Calculated properties

Measurements on Th2N2Te (I4/mmm) find a volume of 21.81 Å³/atom (diffraction). Within DFT (r2SCAN), Th2N2Te (I4/mmm) is found to have a volume of 22.2 Å³/atom.

The (001) surface plane of La1 Pt3 (I41/amd) was studied in PET-MAD, on a structure that it relaxed and DFT didn't, where its H adsorption energy from a machine-learned potential (structure relaxed with the same potential) equals -0.76 eV.

Within hybrid DFT (HSE06), Hf1 O8 Po1 Si2 (I-4) is found to have a calculated bandgap of 5.62 eV.

the Au film deposited at 0.003 ML/s on the Pd(100) substrate held at 290 K was studied in DFT-PBE, where its adatom diffusion barrier on a flat terrace equals 0.594 eV and its downward interlayer diffusion barrier equals 0.502 eV.

Within RPBE, Au3Ni/Re/Os(0001) under −2% strain at 190 °C is found to have a mean d-band energy of -3.92 eV, a minimum exchange energy with the second layer of 0.74 eV and an Ead of CO of -0.884 eV.

Ba1 Cs1 H5 Na2 (C2) was studied in DFT (r2SCAN), where its volume equals 20.5 Å³/atom.

Within DFT (r2SCAN), GdO(OH) (P21/m) is found to have a net spin moment of 0.00 μB/atom.

Within RPBE, the (001) surface plane of B2 C3 Ni2 Th3 (I4/mmm) (remark: on the first side of (001), nearest to C and Th) is found to have a RPBE activation energy for CO* dissociation of 0.45 eV and a final-state energy EFS for CO dissociation (adjacent fragments, RPBE) of -1.51 eV.

Within hybrid DFT (HSE06), lithium metathiogermanate (Cmc21) is found to have a calculated smallest direct gap of 3.77 eV.

Within DFT (r2SCAN), Ga1 Pt2 Tl2 (P-3m1) is found to have a volume of 21.8 Å³/atom.

Br6 Hf1 Na2 (R-3) was studied in hybrid DFT (HSE06), where its calculated smallest direct gap equals 4.47 eV.

Within DFT (r2SCAN), C1 F2 N1 Y3 (R3m) is found to have a ΔHf of -2.46 eV/atom.